Q: What does PBE+SOC give for a two-dimensional structure of tantalum diselenide (TaSe<sub>2</sub>) (strained +2.4% along both in-plane axes)?
A: The calculated band gap is 0.00 eV.

Task: estimate the DFT-PBE result for SnSi<sub>9</sub> (I-4m2).
Answer: calculated band gap 0.28 eV

Task: estimate the DFT (LDA) result for a sheet of ZrSnS4 (+1% uniaxial strain in its plane, at right angles to a shortest lattice vector) (remark: doubtful: the gap is so narrow that the bands may be crossed or inverted).
Answer: calculated band gap 0.11 eV

Task: estimate the DFT-PBE result for tetragonal lanthanum oxychloride (+3% equibiaxial strain in (100)).
Answer: calculated band gap 4.12 eV

Experimentally, unstrained MgZn (phase not stated) has a band gap of 0 eV (metallic, no gap).
Q: What does DFT-PBEsol give for MgZn (P63/mmc) (+2% biaxial strain in the (0001) plane, other dimensions held)?
A: The calculated band gap is 0.00 eV.

Task: estimate the HSE06@PBE result for tantalum(V) nitride (Ta<sub>3</sub>N<sub>5</sub>) (Imm2).
Answer: calculated band gap 2.55 eV

In the lab, unstrained HfSe2 (P-3m1) shows a band gap of 1.13 eV.
Q: What does rVV10 give for 1T-hafnium diselenide (under biaxial strain of +1.6% in the (0001) plane, other dimensions fixed)?
A: The calculated band gap is 0.38 eV.

Experiment gives LiNbO3 (ferroelectric, R3c) an optical gap of 3.78 eV (direct, optical absorption).
Task: estimate the HSE06@PBE result for paraelectric lithium niobate (R-3c).
Answer: calculated band gap 4.46 eV

Measurements on SiO2 (quartz, P3121) find a band gap of 9.0 eV (approximate).
Q: What does DFT-PBEsol give for β-quartz silica?
A: The calculated band gap is 5.55 eV.

Q: What does r2SCAN+rVV10 give for NbVSe<sub>4</sub> (P-6m2)?
A: The calculated band gap is 0.00 eV.

Q: What does HSE06@PBE give for Sn<sub>2</sub>AlLiO<sub>6</sub> (R3) (+1.2% equibiaxial strain in (0001))?
A: The calculated band gap is 4.04 eV.

In experiments on ZrTiO4 (alloy, Pbcn) at ambient pressure, the band gap is 3.65 eV (diffuse reflectance at room temperature).
Task: estimate the GW (G₀W₀@PBE) result for zirconium titanate (ZrTiO<sub>4</sub>) (P-4m2) (external pressure of 2.5 GPa).
Answer: calculated band gap 3.86 eV